Calculated properties

crystal, symmetry, case, functional, remark, result, measured
rhombohedral Cu5Ge, #155, -, PET-OMat-S (machine-learned potential), without LO-TO splitting, top zone-centre optical mode 241 cm-1, -
orthorhombic Hf2NbTiN2, #38, -, PBEsol, -, formation enthalpy -1.3 eV atom⁻¹, -
monoclinic MgOF, #12, -, r²SCAN+D3(BJ), -, εs 8, -
L12 Pd3Sn, Pm-3m, -, r2SCAN, -, cell volume per atom 16 Å^3/atom, volume 15.61 Å³/atom (diffraction)
monoclinic ordered In0.25Al0.5Ga0.25Te0.25Se0.75, #8, -, HSE06+D3(BJ), -, formation enthalpy -0.6 eV atom⁻¹, -
monoclinic MoF3, #12, -, PBEsol+DMFT, -, maximum dynamically screened moment of a d shell in the paramagnetic state 0.000 Bohr magnetons; maximum equal-time d-shell moment 1.563 Bohr magnetons, -
tetragonal Ni3Cu, #123, -, HSE06, -, cell volume per atom 11 Å^3/atom, -
In4AuSb5, I-4, -, HSE06, -, formation enthalpy -0.1 eV atom⁻¹, -
CdInPSe, R3m, -3% uniaxial strain along [0001], HSE06, -, calculated direct band gap 1.254 eV, -
SnGe, Pmma, at 4 GPa, HSE06, -, calculated band gap Eg 0.0 eV, -
orthorhombic Tl2H2I3Br, #42, biaxially strained by +1% in the (001) plane, HSE06, -, calculated direct band gap 2.996 eV, -
tetragonal AgInCl4, #82, at 1.5 gigapascals, AK13, -, calculated direct band gap 3.691 eV, -